DFT results

[AM05] TiCu (P-6m2, No. 187): near-Fermi-level density of states (DOS, window half-width ≈ 0.2 eV) = 1.068 states/eV per atom, avg. Fermi velocity vF = 2.960 10⁵ m/s
[GGA-PBE] germanium(IV) sulfide, isolated sheet, +1.6% in-plane biaxial strain (remark: without LO-TO splitting): highest phonon wavenumber at q = 0 (without LO–TO splitting) = 443 cm^-1
[r²SCAN] wurtzite zinc(II) oxide (P63mc, No. 186): theoretical minimum direct band gap = 1.222 eV; vs observed: band gap = 3.4 eV
[HSE] arsenic(III) telluride (C2/m, No. 12): theoretical bandgap = 0.55 eV; vs observed: band gap = 0.46 eV (alpha, monoclinic)